Computed values

kappa-Co3AlC, NM calculation by DFT-r2SCAN → volume 10.0 Å³ per atom
KLa2Ru2Cl2 (Amm2) by r2SCAN+rVV10 → volume 27.0 Å³ per atom
SrAg2SnTe4 (I-42m) by r2SCAN+rVV10 → volume 32.1 Å³ per atom
Mg2FeWO6 (P1) by r2SCAN+U → volume 10.6 Å³ per atom
Tl2HgO2F4 (Ccce) by DFT-PBE → volume 14.8 Å³ per atom
EuTa4C2N3 (P63mc) by DFT-r2SCAN → volume 11.6 Å³ per atom
Cr2B (Fddd) by DFT-r2SCAN → volume 9.3 Å³ per atom [measured: Cr2B (I4/mcm): volume 9.67 Å³/atom (diffraction)]
Hf2MnIn (Fm-3m) by DFT-r2SCAN → volume 20.1 Å³ per atom
Ca2CrOsO6 (P21/m) by DFT-r2SCAN → volume 11.1 Å³ per atom
CaLaCuS3 (Pmmn) by DFT-r2SCAN → volume 22.0 Å³ per atom
Y2Cr3O12 (R3) by r2SCAN+U → volume 16.3 Å³ per atom
CaBe2TeO6 (R-3) by DFT-r2SCAN → volume 11.0 Å³ per atom
MgSc2O4 (R3m) by DFT-PBE → volume 12.4 Å³ per atom
Hg2SnSe4 (P-42m) by r2SCAN+rVV10 → volume 28.7 Å³ per atom [measured: Hg2SnSe4 (I-4): volume 27.55 Å³/atom (diffraction)]
BiCuSeCl2 (Pnma) by r2SCAN+D4 → volume 23.1 Å³ per atom
CsLiSe2 (I4/mcm) by DFT-r2SCAN → volume 33.0 Å³ per atom
NiSc2TiO6 (R3) by DFT-PBE → volume 11.1 Å³ per atom
V3Cr2C2H4 (I4/mmm), NM calculation by DFT-PBE → volume 7.7 Å³ per atom
rock-salt SnTe by HSEsol → volume 31.0 Å³ per atom [measured: volume 31.45 Å³/atom (diffraction)]
Cs4MoO5 (I-4) by r2SCAN+rVV10 → volume 27.2 Å³ per atom
NaLiAuBi (Pmmn) by r2SCAN+rVV10 → volume 23.4 Å³ per atom
Ca2Y2S5 (P4/m) by r2SCAN+rVV10 → volume 24.2 Å³ per atom
Ba2Pt (R-3m) by DFT-PBE → volume 45.8 Å³ per atom
La2MgSb4 (I-4m2) by DFT-r2SCAN → volume 31.1 Å³ per atom